Calculated properties

Compound  Space group  System  Method  Remark  Result  measured
Ca3Cr2Si3O12  Ia-3d  -  r2SCAN  -  K0 162 GPa  bulk modulus = 162 GPa (300 K, Brillouin scattering)
skutterudite cobalt triarsenide  -  -  PBE0  -  calculated lowest direct bandgap 1.19 eV  band gap = 0.25 eV (thermal gap, approximate)
Mn5Si3O12  Ia-3d  -  PBE+D3  D3 may have made this false  formation energy -2.08 eV per atom  -
CoTa2O6  P42/mnm  -  revPBE  -  static dielectric constant 41.1  static permittivity = 29 (microwave dielectric measurement)
KCu3S2  C2/m  -  MS2  -  formation energy -0.45 eV per atom  -
L12 AuCu3  -  -  OFR2  -  formation energy -0.04 eV per atom  formation enthalpy = -29 kJ/mol (320 K)
diamond-cubic Ge  Fd-3m  on the r2SCAN structure  G0W0 from r2SCAN  -  calculated lowest direct bandgap 0.94 eV  -
Ga2Au  Fm-3m  r2SCAN-optimized structure  RPA  -  K0 88 GPa  -
CoZr2  I4/mcm  -  HSE06+D3  -  formation energy -0.12 eV per atom  formation enthalpy = -79.3 kJ/mol (by direct synthesis calorimetry)
ZrCl3  P63/mcm  -  PBEsol  -  magnetic moment 0.00 Bohr magnetons per atom  -
FeB-type MnB  Pnma  -  PBEsol  -  volume per atom 8.1 Å³ per atom  volume = 8.59 Å³/atom (300 K, diffraction)
baddeleyite-type hafnium oxide  -  -  r2SCAN+rVV10  -  lattice parameter a 5.091 angstrom; unit-cell edge length b 5.184 angstrom; lattice parameter c 5.260 angstrom; beta 99.27 degrees  a = 5.116, b = 5.172, c = 5.295 Å (on the paper's own axes)
IrZr  Pm-3m  -  PET-MAD (a learned potential that was trained on r2SCAN), at its own relaxed structure and not DFT's  -  formation energy -0.84 eV per atom  -
rock salt strontium selenide  Fm-3m  -  rVV10  -  elastic stiffness coefficient c33 101 GPa; elastic stiffness coefficient c44 20.9 GPa; elastic stiffness coefficient c66 20.9 GPa  -
santarosaite (copper metaborate)  -  -  PBE0  -  Cu spin moment 0.77 Bohr magnetons  -
K2WO4 (potassium tungstate)  C2/m  -  PBE+D3  -  formation energy -2.25 eV per atom  formation enthalpy = -1582 kJ/mol (298.15 K, assessed thermochemical value)